Simulation summary

compound  symmetry  case  theory  remark  cell volume per atom [Å3/atom]  expt.
Zr4TiZn  P4/mmm  -  OFR2  -  20.3  -
LaY₂In  P4/mmm  -  HSE06  -  31.6  -
TaIr₂Ni  P4/mmm  -  r2SCAN  -  14.0  -
Ti6In2O  Fm-3m  -  MS1  -  16.2  -
Ag2Au  Cmcm  -  r2SCAN+rVV10  -  17.1  -
HfTiNi6  Cmmm  -  r2SCAN+rVV10  -  12.0  -
Ag₂ZnSnS₄  I4̄2m  -  PET-OMat-S (machine-learned potential)  -  23.5  -
ordered Sr₀.₅Ca₀.₅Au  Fm3̄m  -  r2SCAN+SOC  -  25.4  -
Ba2BiSbO6  R-3  -1% biaxial strain in the (0001) plane  PBEsol+D3(BJ)  -  15.4  unstrained Ba2BiSbO6 (R-3): volume 15.66 Å³/atom (diffraction)
NaBrF2  P63/mmc  -  PET-OMAD-S (machine-learned potential)  -  18.2  -
Y2Co2Cu  Immm  -  HSE06  doubtful: the cell isn't fully relaxed  19.3  -
GaAl2N3  P63mc  at 12 GPa  r2SCAN  -  10.2  -
Ir₄Co  R3̄m  -  r2SCAN  -  13.7  -
tetragonal scheelite LuNbO₄  -  -  SevenNet-l3i5 (machine-learned potential)  -  12.2  -
InGa₄P₃Sb₂  R3m  +3% biaxial strain in the (0001) plane  HSE06  -  25.9  -
CdMg4S2Te3  Cm  -  SOGGA  -  28.6  -
CO₂  P4₂/mnm  at 6 GPa  PET-MAD-S 1.6+D3(BJ) (machine-learned potential)  -  10.8  CO2 (Pa-3) at ambient pressure: volume 14.82 Å³/atom (150 K, diffraction)
VRhSb  F4̄3m  at 5 GPa  TM  -  17.6  -
BaTa2S6  P-31m  -  PBEsol  -  25.3  -
Mg₂Pb₂SnS₅  R3m  +2.4% uniaxial strain along [0001]  HISS  -  22.6  -
P  R3̄m  at 4 GPa  PBEsol+D3(BJ)  -  16.2  P (Cmce) at ambient pressure: volume 19.03 Å³/atom (293 K, diffraction)
Rh₂Al₂Sn  P3̄m1  -  optB86b-vdW  -  16.9  -
K2NaLiSSe  Pmm2  -  vdW-DF-cx  -  25.5  -
Cd₄ZnHgSe₆  Cm  -  r2SCAN+rVV10  -  27.4  -
ordered MgS₀.₈Se₀.₂  I4/mmm  -  LDA  -  17.4  -
GaAl₂As₃  Imm2  at 3 GPa  PBEsol  -  22.1  -
Mg₃Zn₃Se₅Te  P3m1  -  B3PW91  -  25.8  -
Ir₂P₂TeS  P2₁  -  r2SCAN0  -  16.6  -
Cs₃RbCu₂P₂  Pm  -1.2% biaxial strain in the (100) plane  SevenNet-l3i5 (machine-learned potential)  doubtful: it relaxed to a cell whose proportions differ from the given one's by over 8%  32.2  -
InGaAsSb  Cc  -  HSE06  -  28.5  -
NbNi₃  Pmmn  +1% uniaxial strain along [010]  r2SCAN  -  12.1  unstrained NbNi3 (Pmmn): volume 12.44 Å³/atom (diffraction)
Na₃Bi₂SbTe₆  C2/m  -  r2SCAN  -  32.6  -